According to r²SCAN+rVV10, Sr3Ca3As4P2 (No. 189) (temp. 300 K) has a lattice heat conductivity of 3.5 W/(m K), a κ_L (isotopically pure) of 3.5 W/(m K), a polycrystalline lattice thermal conductivity (100 nm grain size) of 2.2 W/(m K), a lattice thermal diffusivity (D_lat) of 2.4 mm²/s, a C_V per unit volume of 1.43 MJ/(m³ K) and an anharmonic linewidth/frequency (heat-capacity-weighted, %) of 1.8.
According to DFT (r2SCAN), Li2O2 (No. 62) (temp. 300 K) has a phonon thermal conductivity along the a axis of 6.0 W/(m K), a κ_L along b of 9.1 W/(m K) and a lattice thermal conductivity along the c axis of 5.7 W/(m K).
According to r²SCAN+U, 9R-BaMnO3 (temp. 600 K) has a phonon thermal conductivity along the a axis of 3.0 W/(m K), a κ_L along b of 3.0 W/(m K) and a lattice thermal conductivity along the c axis of 3.7 W/(m K).
Experimentally, Si3N4 (P31c) has a thermal conductivity of 59 W/(m K) (300 K). According to DFT (r2SCAN), α-Si3N4 (temp. 300 K) has a lattice heat conductivity of 150 W/(m K), a κ_L (isotopically pure) of 160 W/(m K), a polycrystalline lattice thermal conductivity (100 nm grain size) of 33 W/(m K), a lattice thermal diffusivity (D_lat) of 74 mm²/s, a C_V per unit volume of 2.08 MJ/(m³ K) and an anharmonic linewidth/frequency (heat-capacity-weighted, %) of 0.17.